Simulation summary

Co₆MoSi₆ in P6/mmm, hexagonal by PET-OMat-S (machine-learned potential) -> formation enthalpy -0.46 eV/atom
PtCoAl₄ in I422, tetragonal by MACE-MPA-0 (machine-learned potential) (remark: without LO-TO splitting) -> highest optical phonon frequency at Γ 325 1/cm
willemite-II silicon nitride in I4̄3d, cubic by PW91 -> cell volume per atom 9.7 A^3/atom; vs experiment: Si3N4 (P63/m): volume 10.40 Å³/atom (295 K, diffraction)
TaMo6 in Fmmm, +1% uniaxial strain along [010] by EAM (force field) -> cell volume per atom 16.0 A^3/atom
cesium scandium molybdate in P3̄m1, trigonal by DFT (PBE) -> formation enthalpy -2.46 eV/atom
Hg2O in Pn-3m, at 1 GPa by DFT-LDA -> cell volume per atom 21.5 A^3/atom
Ga3SbAs2 in I-4m2 by PET-OMat-S (machine-learned potential) -> isotropic shear modulus μ (Hill approximation) 33.23 GPa, Hill-averaged Young's modulus 82.49 GPa, elastic stiffness coefficient c11 102.6 GPa, elastic stiffness coefficient c12 19.64 GPa, elastic stiffness coefficient c13 37.94 GPa, elastic stiffness coefficient c33 81.82 GPa
CuAlAsCl in R3m, rhombohedral, +2.4% biaxial strain in the (0001) plane, other dimensions held by vdW-DF-cx -> hole eff. mass (directional harmonic avg.) 0.390 m₀, E_strained − E_unstrained 10.12 meV/atom, mean in-plane stress (negative in compression) 2.901 GPa
InPO4 in Pnma, -1.2% uniaxial strain along [010] by DFT (PBEsol) -> calculated bandgap 2.98 eV; vs experiment: unstrained InPO4 (orthorhombic, Cmcm): band gap 4.5 eV
PrFe₂Ge₂ in I4/mmm, tetragonal by MACE-MPA-0 (machine-learned potential) (remark: doubtful: it relaxed to a cell whose proportions differ from the given one's by over 8%) -> cell volume per atom 17.1 A^3/atom; vs experiment: volume 17.33 Å³/atom (diffraction)
La₂WS₆ in R3̄, rhombohedral, at 1.5 GPa by PET-OMat-S (machine-learned potential) -> cell volume per atom 21.8 A^3/atom
NaLuS2 in R-3m, +1.2% shear strain between [1-100] and [11-20] by HSE06@PBE -> calculated bandgap 3.38 eV
rutile hafnium oxide, +1.6% biaxial strain in the (001) plane by CHGNet 0.3.0 (machine-learned potential) -> E_strained − E_unstrained 6.456 meV/atom, mean in-plane stress (negative in compression) 5.032 GPa
ordered AlP₀.₅As₀.₅ in P2₁3, cubic by GFN1-xTB (tight binding) -> cell volume per atom 19.4 A^3/atom
Sc₅BN₆ in P3m1, trigonal by DFT-LDA (remark: doubtful) -> hole eff. mass (directional harmonic avg.) 2.840 m₀
FeBC in P63mc by PET-OMat-S (machine-learned potential) -> bulk modulus B 153 GPa